First-principles data

cesium bromide in Pm-3m, lattice fixed to that of CsCl / GW (G0W0 from PBE) / calculated smallest valence-to-conduction band gap at the same k-point: 6.604 eV; vs experiment: unstrained CsBr (CsCl type, Pm-3m): band gap = 7.3 eV (mostly low-temperature values)
fluorite-type strontium chloride, at p = 3 GPa / revPBE+D3 / calculated smallest valence-to-conduction band gap at the same k-point: 6.204 eV; vs experiment: SrCl2 (Fm-3m) at ambient pressure: band gap = 7.5 eV
rock-salt CaSe in Fm-3m, +2% uniaxial strain along [001] / GW (G0W0 from PBE) / calculated smallest valence-to-conduction band gap at the same k-point: 4.620 eV; vs experiment: unstrained CaSe (NaCl type, Fm-3m): smallest direct gap = 4.9 eV (single crystal, 2 K, direct gap at X point)
sphalerite (zinc sulphide) / B3LYP / calculated smallest valence-to-conduction band gap at the same k-point: 3.613 eV; vs experiment: band gap = 3.6 eV (sphalerite, at Γ)
NaLi2Sb in Fm-3m, at p = 2.5 GPa / DFT-LDA / calculated smallest valence-to-conduction band gap at the same k-point: 2.022 eV
cubic magnesium germanide / GW (G0W0 from PBE) / calculated smallest valence-to-conduction band gap at the same k-point: 1.783 eV; vs experiment: smallest direct gap = 1.64 eV
ordered Zn0.5Cd0.5Te in P-4m2 / HSE06@PBE / calculated smallest valence-to-conduction band gap at the same k-point: 1.693 eV
zincblende indium(III) phosphide in F-43m, -0.5% (001) biaxial strain / GW (G0W0 from PBE) / calculated smallest valence-to-conduction band gap at the same k-point: 1.181 eV; vs experiment: unstrained InP (zincblende, F-43m): band gap = 1.34 eV (300 K, direct)
zincblende gallium(III) phosphide in F-43m / HSE06@PBE / calculated smallest valence-to-conduction band gap at the same k-point: 2.784 eV; vs experiment: smallest direct gap = 2.77 eV (E0 transition)
ZnSiN2 in R3m / HSE06@PBE / calculated smallest valence-to-conduction band gap at the same k-point: 2.222 eV
tetragonal PTO in P4mm, at p = 8 GPa / DFT (PBEsol) (remark: doubtful) / calculated smallest valence-to-conduction band gap at the same k-point: 1.646 eV
PbCl2 in Fm-3m / GW (G0W0 from LDA) / calculated smallest valence-to-conduction band gap at the same k-point: 5.543 eV; vs experiment: PbCl2 (Pnma): band gap = 4.86 eV (probably a direct gap, at an unstated temperature, from optical spectra, on microcrystals embedded in NaCl)
marcasite-type iron diselenide / GW (G0W0 from PBE) / calculated smallest valence-to-conduction band gap at the same k-point: 0.933 eV
Ga2AlNP2 in Imm2 / DFT (PBEsol) / calculated smallest valence-to-conduction band gap at the same k-point: 0.357 eV
ordered Mg0.5Zn0.5Se in R-3m, -1.2% uniaxial deformation along [0001] / r2SCAN+rVV10 / calculated smallest valence-to-conduction band gap at the same k-point: 1.154 eV
rocksalt magnesia / GW (G0W0 from PBE) / calculated smallest valence-to-conduction band gap at the same k-point: 7.182 eV; vs experiment: band gap = 7.7 eV (rock salt)
rhombohedral LAO / PBE0@PBE / calculated smallest valence-to-conduction band gap at the same k-point: 6.687 eV; vs experiment: band gap = 5.6 eV (perovskite)
cubic cadmium(II) fluoride, +0.8% (001) biaxial strain / DFT (PBEsol) / calculated smallest valence-to-conduction band gap at the same k-point: 3.340 eV; vs experiment: unstrained CdF2 (Fm-3m): smallest direct gap = 8.7 eV
potassium lanthanum sulfide in R-3m, +1.5% (0001) biaxial strain / PBEsol+D3(BJ) / calculated smallest valence-to-conduction band gap at the same k-point: 2.739 eV
InGa2AlP4 in P-4m2 / HSE06@PBE / calculated smallest valence-to-conduction band gap at the same k-point: 2.147 eV
ordered In0.5Al0.5N in R3m / HSE06@PBE / calculated smallest valence-to-conduction band gap at the same k-point: 1.915 eV; vs experiment: In0.5Al0.5N (alloy, wurtzite, P63mc): optical gap = 2.56 eV (film, sputtered on sapphire, degenerate n-type 10^20-10^21 cm-3, Burstein-Moss shifted)
ordered Ge0.75Si0.25 in P-4m2 / DFT (PBE) / calculated smallest valence-to-conduction band gap at the same k-point: 0.661 eV
rosiaite-type calcium metaantimonate / GW (G0W0 from PBE) / calculated smallest valence-to-conduction band gap at the same k-point: 5.185 eV
AlBAs2 in R3m, -2.25% (0001) biaxial strain / DFT (PBE) / calculated smallest valence-to-conduction band gap at the same k-point: 0.588 eV
GaAl2NP2 in P3m1, -1.5% (0001) biaxial strain / r2SCAN meta-GGA / calculated smallest valence-to-conduction band gap at the same k-point: 0.449 eV
YAlN2 in P3m1 / DFT-LDA / calculated smallest valence-to-conduction band gap at the same k-point: 2.566 eV
zinc-blende CdTe in F-43m, -0.5% biaxial strain in the (110) plane / HSE06 hybrid DFT / calculated smallest valence-to-conduction band gap at the same k-point: 1.325 eV; vs experiment: unstrained CdTe (zinc blende, F-43m): band gap = 1.5 eV
zinc(II) selenide in F-43m, lattice fixed to that of ZnS / HSE06@PBE / calculated smallest valence-to-conduction band gap at the same k-point: 3.146 eV; vs experiment: unstrained ZnSe (wurtzite, P63mc): band gap = 2.8 eV
B2PSb in P-4m2, at p = 4 GPa / PBEsol0 / calculated smallest valence-to-conduction band gap at the same k-point: 1.968 eV
α-boron, -2.4% (10-10) biaxial strain / GW (G0W0 from PBE) / calculated smallest valence-to-conduction band gap at the same k-point: 2.228 eV; vs experiment: B (amorphous): smallest direct gap = 2.08 eV (298 K, onset of direct absorption, tentative assignment, 0.37 um film, optical absorption)
B1 quicklime, +2.4% (001) biaxial strain / HSE06 hybrid DFT / calculated smallest valence-to-conduction band gap at the same k-point: 5.650 eV; vs experiment: unstrained CaO (NaCl structure, Fm-3m): smallest direct gap = 6.88 eV (2 K, at X)
BGaP2 in P-4m2 / DFT (PBEsol) / calculated smallest valence-to-conduction band gap at the same k-point: 0.618 eV